The (2-1-12) surface of Ti6CO2 (P-31m) was studied in GGA-PBEsol, where its E_surf equals 2.27 J/m². CrVO4-type indium phosphate (Cmcm, No. 63) (ISPIN = 1) was studied in HSE, where its calculated band gap equals 4.48 eV. Measurements on InPO4 (Cmcm) find a band gap of 3.8 eV. The (010) surface of Ca16VSi7O32 (P1) was studied in r²SCAN, where its E_surf equals 0.96 J/m². a Pd6Al(11-20) slab (R-3m, No. 166) was studied in r2SCAN+rVV10, where its electron work function equals 5.05 eV. Within r²SCAN, xifengite (Fe5Si3) is found to have an elongation of the Wulff polyhedron of 1, a flatness of the equilibrium crystal habit of 1.2, a dominant facet family's share of the equilibrium crystal shape (ECS) area of 37 %, a Wulff-averaged surface energy of 1.96 J/m², an E_form (5 nm NP) of -0.065 eV atom⁻¹ and a particle sphericity from the Wulff construction of 0.96. Within HSE06+D3, VW17Se36 (P-6m2, No. 187) is found to have a net spin moment of 0.01 μB per atom. Mn13Ge2 (P-1) was studied in r2SCAN+rVV10, where its maximum local moment m_max equals 3.74 Bohr magnetons, its magnetization equals 0.00 T and its abs(P(EF)) equals 0.00 %. In3CrO6 (R-3, No. 148) was studied in HSE, where its calculated band gap equals 2.99 eV. Within r2SCAN+rVV10, Cs2Pd2Hg (R-3m, No. 166) (remark: the magnetic order is undecided) is found to have a net spin moment of 0.06 μB per atom. a Sc3Rh4Zn(0001) slab (R-3m, No. 166) was studied in r²SCAN, where its electron work function equals 4.23 eV. Within r²SCAN, VCr2C (Cmcm, No. 63) is found to have a bulk modulus B of 302 GPa. Within r2SCAN+rVV10, Pd2AgBi (Fm-3m, No. 225) is found to have an E_form of -0.20 eV atom⁻¹. BaP3 (P21/c, No. 14) was studied in r2SCAN+rVV10, where its ρ equals 3.83 g/cm3, its E_hull (compound itself excluded from the hull) equals 12 meV per atom and its atomization energy per atom equals 4.05 eV atom⁻¹. ZnAl10O16 (R3m, No. 160) was studied in r²SCAN, where its ρ equals 3.93 g/cm3, its E_hull (compound itself excluded from the hull) equals 29 meV per atom and its atomization energy per atom equals 6.24 eV atom⁻¹. NaCSO3F3 (R-3, No. 148) was studied in r2SCAN+rVV10, where its calculated band gap equals 7.19 eV. ordered Hf0.2Ti0.8B (I4/m, No. 87) was studied in r²SCAN, where its E_form equals -0.37 eV atom⁻¹. Within r2SCAN+rVV10, interstitial Zn in MgHg4Te5 (I-4m2) (remark: with one Hg atom pushed out of its site, may include the filling of a band) is found to have an insertion voltage for a single Zn atom of -0.34 V. The (101) face of GeTe2 (germanium ditelluride) (I-42d, No. 122) was studied in r2SCAN+rVV10 (remark: may be polar), where its E_surf equals 0.48 J/m². Sm2Te3 (samarium(III) telluride) (Pnma, No. 62) was studied in HSE (remark: 4f levels left out), where its calculated band gap equals 0.45 eV. In experiments on it, the band gap is 0.7 eV. Within r²SCAN, CuHg2BS4 (I-4, No. 82) is found to have a minimum site-exchange energy of two unlike atoms of 0.37 eV. Within HSE, Cu2ZnIn2S5 (C2221, No. 20) is found to have a calculated band gap of 1.46 eV. Within r²SCAN, a ZrTi2N(100) slab (Cmmm, No. 65) is found to have an electron work function of 4.17 eV. CuMg2GaS4 (Pmn21, No. 31) was studied in r²SCAN, where its modulus of elasticity in shear equals 26 GPa and its Young's modulus of elasticity equals 69 GPa. Within r²SCAN, a Ba2Ca4Co6I3(0001) slab (P-6m2, No. 187) is found to have an E_surf of 0.30 J/m². Within r2SCAN+rVV10, K3In2Te4 (P1) is found to have a modulus of elasticity in shear of 6 GPa and a Young's modulus of elasticity of 16 GPa. Within optB86b-vdW, TiTaSe (P4/nmm, No. 129) is found to have a net spin moment of 0.00 μB per atom. Bi2TeO6 (C2/c, No. 15) was studied in HSE, where its calculated minimum direct band gap equals 3.08 eV, its calculated Eg (with SOC) equals 2.87 eV, its ρ equals 7.35 g/cm3 and its E_hull (compound itself excluded from the hull) equals 128 meV per atom. La3Mg5 (Cmmm) was studied in PBEsol, harmonic, where its lowest zone-centre optic phonon wavenumber calculated with PBEsol (negative when imaginary) equals 34 cm^-1, its PBEsol maximum zone-center phonon frequency without the nonanalytic term equals 213 cm^-1, its PBEsol frequency of the softest cell-doubling mode (negative values denote imaginary modes) equals -33 cm^-1, its most negative phonon frequency (PBEsol, 0 if no imaginary modes) equals -33 cm^-1 and its maximum phonon frequency (PBEsol) equals 214 cm^-1. Within r2SCAN+rVV10, a neutral Te vacancy in AgZn2InTe4 (I-42m) (Te-rich) is found to have a formation enthalpy of 2.37 eV. Within r²SCAN, HfCuSi (Pnma, No. 62) is found to have a modulus of elasticity in shear of 94 GPa and a Young's modulus of elasticity of 238 GPa. Within r²SCAN, a Ti2TaMo2(110) slab (I4/mmm, No. 139) (remark: on (110), with the saddle 0.72 eV below the gas) is found to have a dissociative adsorption barrier of gas-phase H2O (r2SCAN) of 0.00 eV. Heusler ThAu2In was studied in PET-OMat, on slabs that it relaxed and DFT didn't, where its weighted surface energy of the Wulff shape (slabs relaxed by MLIP only) equals 0.954 J/m², its percentage of total facet area on the dominant form of the equilibrium habit, from slabs relaxed by a machine-learned force field (MLFF) alone equals 47 %, its flatness of the equilibrium crystal shape from slabs relaxed only with a machine-learned interatomic potential equals 1, its Wulff shape elongation (slabs relaxed with an MLIP only) equals 1 and its sphericity of the equilibrium crystal shape (MLIP-only slab relaxation) equals 0.96.